hcp elemental cadmium, [11-20] axis strained uniaxially by -1.5%
functional: rSCAN
mean atomic volume: 21.9 Å³/atom
lab value: unstrained Cd (P63/mmc): volume 21.59 Å³/atom (diffraction)

monoclinic Sn5GeSi3C3 [No. 8]
functional: hybrid DFT (HSE06)
enthalpy of formation: 0.66 eV atom⁻¹

GeS2 [I-42d]
functional: DFT (r2SCAN)
remark: without LO-TO splitting
top zone-centre optical mode: 404 cm-1

monoclinic HgSb2Se2Cl2 [No. 12]
functional: DFT (r2SCAN)
mean atomic volume: 29.5 Å³/atom

cubic BaO (baria) [No. 216]
functional: GW (G0W0@HSE06)
calculated direct band gap: 5.214 eV
lab value: BaO (NaCl type, Fm-3m): smallest direct gap 3.98 eV (single crystal, 2 K, direct gap at X point)

CaSnF6 [C2/m]
functional: hybrid DFT (HSE06)
calculated energy band gap: 8.10 eV

monoclinic Sr2SbSnAs [No. 11]
functional: hybrid DFT (HSE06)
calculated energy band gap: 0.68 eV

tetragonal HfPdCuSn2 [No. 119]
functional: hybrid DFT (HSE06)
mean atomic volume: 19.3 Å³/atom